First-principles data

[MACE-MPA-0 (machine-learned potential)] Pt₄Si (space group P4/nmm): elastic stiffness constant C44 = 57.01 GPa, Voigt-Reuss-Hill Poisson ratio ν_VRH = 0.373, polycrystalline longitudinal elastic wave velocity vl = 4.169 km s⁻¹, S-wave velocity of the polycrystalline material = 1.877 km s⁻¹, Debye temperature (elastic) = 252.0 K
[EAM (force field)] AgCu₈ (space group I4/mmm): elastic stiffness constant C44 = 58.74 GPa, Voigt-Reuss-Hill Poisson ratio ν_VRH = 0.375, polycrystalline longitudinal elastic wave velocity vl = 4.199 km s⁻¹, S-wave velocity of the polycrystalline material = 1.877 km s⁻¹, Debye temperature (elastic) = 270.9 K
[EAM (force field)] Ti₃Co₂Al₃ (space group P6̄2m) (remark: doubtful: it relaxed to a cell whose proportions differ from the given one's by over 8%): elastic stiffness constant C44 = 39.53 GPa, Voigt-Reuss-Hill Poisson ratio ν_VRH = 0.349, polycrystalline longitudinal elastic wave velocity vl = 5.300 km s⁻¹, S-wave velocity of the polycrystalline material = 2.550 km s⁻¹, Debye temperature (elastic) = 336.6 K
[PET-OMAD-S (machine-learned potential)] Sc₂InTe (space group R3m): elastic stiffness constant C44 = 43.38 GPa, Voigt-Reuss-Hill Poisson ratio ν_VRH = 0.295, polycrystalline longitudinal elastic wave velocity vl = 4.293 km s⁻¹, S-wave velocity of the polycrystalline material = 2.316 km s⁻¹, Debye temperature (elastic) = 265.4 K
[EAM (force field)] MoPt₃Co₂ (space group P6̄m2): elastic stiffness constant C44 = 38.97 GPa, Voigt-Reuss-Hill Poisson ratio ν_VRH = 0.400, polycrystalline longitudinal elastic wave velocity vl = 4.305 km s⁻¹, S-wave velocity of the polycrystalline material = 1.761 km s⁻¹, Debye temperature (elastic) = 248.4 K
[PET-OMat-S (machine-learned potential)] ScTiFe₂ (space group P4/mmm): elastic stiffness constant C44 = 46.72 GPa, Voigt-Reuss-Hill Poisson ratio ν_VRH = 0.314, polycrystalline longitudinal elastic wave velocity vl = 5.984 km s⁻¹, S-wave velocity of the polycrystalline material = 3.118 km s⁻¹, Debye temperature (elastic) = 431.2 K
[PET-OMat-S (machine-learned potential)] Ba₂CoAgN (space group P4/mmm): elastic stiffness constant C44 = 18.86 GPa, Voigt-Reuss-Hill Poisson ratio ν_VRH = 0.301, polycrystalline longitudinal elastic wave velocity vl = 3.838 km s⁻¹, S-wave velocity of the polycrystalline material = 2.046 km s⁻¹, Debye temperature (elastic) = 234.4 K
[SevenNet-l3i5 (machine-learned potential)] MgY2SiSe6 (space group R-3): elastic stiffness constant C44 = 25.14 GPa, Voigt-Reuss-Hill Poisson ratio ν_VRH = 0.324, polycrystalline longitudinal elastic wave velocity vl = 4.080 km s⁻¹, S-wave velocity of the polycrystalline material = 2.082 km s⁻¹, Debye temperature (elastic) = 237.2 K
[PET-OMat-S (machine-learned potential)] CaMnAsH (space group P4/nmm): elastic stiffness constant C44 = 48.26 GPa, Voigt-Reuss-Hill Poisson ratio ν_VRH = 0.265, polycrystalline longitudinal elastic wave velocity vl = 4.899 km s⁻¹, S-wave velocity of the polycrystalline material = 2.770 km s⁻¹, Debye temperature (elastic) = 368.7 K
[GFN1-xTB (tight binding)] HfTi4N5 (space group I4/mmm): elastic stiffness constant C44 = 100.6 GPa, Voigt-Reuss-Hill Poisson ratio ν_VRH = 0.288, polycrystalline longitudinal elastic wave velocity vl = 6.891 km s⁻¹, S-wave velocity of the polycrystalline material = 3.761 km s⁻¹, Debye temperature (elastic) = 592.1 K
[MACE-MPA-0 (machine-learned potential)] Cr₃Ga₂ (space group P4/mbm) (remark: not the ground state): elastic stiffness constant C44 = 133.8 GPa, Voigt-Reuss-Hill Poisson ratio ν_VRH = 0.205, polycrystalline longitudinal elastic wave velocity vl = 5.635 km s⁻¹, S-wave velocity of the polycrystalline material = 3.432 km s⁻¹, Debye temperature (elastic) = 468.2 K
[PET-OMat-S (machine-learned potential)] RhCu₇ (space group P6̄m2): elastic stiffness constant C44 = 9.50 GPa, Voigt-Reuss-Hill Poisson ratio ν_VRH = 0.406, polycrystalline longitudinal elastic wave velocity vl = 4.407 km s⁻¹, S-wave velocity of the polycrystalline material = 1.754 km s⁻¹, Debye temperature (elastic) = 249.0 K
[PET-OMat-S (machine-learned potential)] InGa₂Al₃N₆ (space group P3m1): elastic stiffness constant C44 = 89.15 GPa, Voigt-Reuss-Hill Poisson ratio ν_VRH = 0.246, HV (empirical estimate) = 15.57 GPa, polycrystalline longitudinal elastic wave velocity vl = 7.907 km s⁻¹, S-wave velocity of the polycrystalline material = 4.589 km s⁻¹, Debye temperature (elastic) = 665.0 K
[SevenNet-0+D3(BJ) (machine-learned potential)] CO2 (space group R-3m): elastic stiffness constant C44 = 3.67 GPa, Voigt-Reuss-Hill Poisson ratio ν_VRH = 0.304; vs expt.: CO2 (Pa-3): Poisson's ratio 0.26 (80 K)
[r²SCAN] Ni3Pt4Cu (space group P4/mmm) (remark: doubtful): elastic stiffness constant C44 = 123.1 GPa, Voigt-Reuss-Hill Poisson ratio ν_VRH = 0.323, polycrystalline longitudinal elastic wave velocity vl = 4.670 km s⁻¹, S-wave velocity of the polycrystalline material = 2.389 km s⁻¹, Debye temperature (elastic) = 336.9 K
[PET-MAD-S 1.6+D3(BJ) (machine-learned potential)] K₂Na₂PoSe (space group P4/nmm): elastic stiffness constant C44 = 8.11 GPa, Voigt-Reuss-Hill Poisson ratio ν_VRH = 0.291, polycrystalline longitudinal elastic wave velocity vl = 3.035 km s⁻¹, S-wave velocity of the polycrystalline material = 1.649 km s⁻¹, Debye temperature (elastic) = 173.3 K
[r²SCAN] RhGe₂ (space group Fm3̄m): elastic stiffness constant C44 = 22.92 GPa, Voigt-Reuss-Hill Poisson ratio ν_VRH = 0.433, polycrystalline longitudinal elastic wave velocity vl = 4.527 km s⁻¹, S-wave velocity of the polycrystalline material = 1.551 km s⁻¹, Debye temperature (elastic) = 204.2 K
[SevenNet-0 (machine-learned potential)] V4Mo3Ir (space group P4/mmm): elastic stiffness constant C44 = 25.84 GPa, Voigt-Reuss-Hill Poisson ratio ν_VRH = 0.427, polycrystalline longitudinal elastic wave velocity vl = 5.574 km s⁻¹, S-wave velocity of the polycrystalline material = 1.988 km s⁻¹, Debye temperature (elastic) = 276.9 K
[PET-OMat-S (machine-learned potential)] Ca2TiRh3 (space group R-3m): elastic stiffness constant C44 = 22.80 GPa, Voigt-Reuss-Hill Poisson ratio ν_VRH = 0.337, polycrystalline longitudinal elastic wave velocity vl = 4.793 km s⁻¹, S-wave velocity of the polycrystalline material = 2.375 km s⁻¹, Debye temperature (elastic) = 299.4 K
[PET-OMat-S (machine-learned potential)] KTlBiH (space group P3m1): elastic stiffness constant C44 = 8.94 GPa, Voigt-Reuss-Hill Poisson ratio ν_VRH = 0.205, polycrystalline longitudinal elastic wave velocity vl = 2.047 km s⁻¹, S-wave velocity of the polycrystalline material = 1.246 km s⁻¹, Debye temperature (elastic) = 128.9 K
[PBEsol] monteponite (CdO), on the lattice of CaO: elastic stiffness constant C44 = 47.20 GPa, Voigt-Reuss-Hill Poisson ratio ν_VRH = 0.341, polycrystalline longitudinal elastic wave velocity vl = 4.721 km s⁻¹, S-wave velocity of the polycrystalline material = 2.317 km s⁻¹, Debye temperature (elastic) = 325.0 K; vs expt.: unstrained CdO (cubic, Fm-3m): Debye temperature 415 K
[SevenNet-l3i5 (machine-learned potential)] Ba₂ZrNbO₆ (space group P4/mmm): elastic stiffness constant C44 = 62.42 GPa, Voigt-Reuss-Hill Poisson ratio ν_VRH = 0.292, polycrystalline longitudinal elastic wave velocity vl = 6.373 km s⁻¹, S-wave velocity of the polycrystalline material = 3.456 km s⁻¹, Debye temperature (elastic) = 467.1 K
[PET-OMat-S (machine-learned potential)] Co₆Pt₂SiGe₃ (space group P3m1): elastic stiffness constant C44 = 38.45 GPa, Voigt-Reuss-Hill Poisson ratio ν_VRH = 0.411, polycrystalline longitudinal elastic wave velocity vl = 4.258 km s⁻¹, S-wave velocity of the polycrystalline material = 1.657 km s⁻¹, Debye temperature (elastic) = 239.5 K
[PET-OMAD-S (machine-learned potential)] Mg₂CdBN₃ (space group P6₃/mmc): elastic stiffness constant C44 = 12.79 GPa, Voigt-Reuss-Hill Poisson ratio ν_VRH = 0.386, polycrystalline longitudinal elastic wave velocity vl = 5.999 km s⁻¹, S-wave velocity of the polycrystalline material = 2.586 km s⁻¹, Debye temperature (elastic) = 364.7 K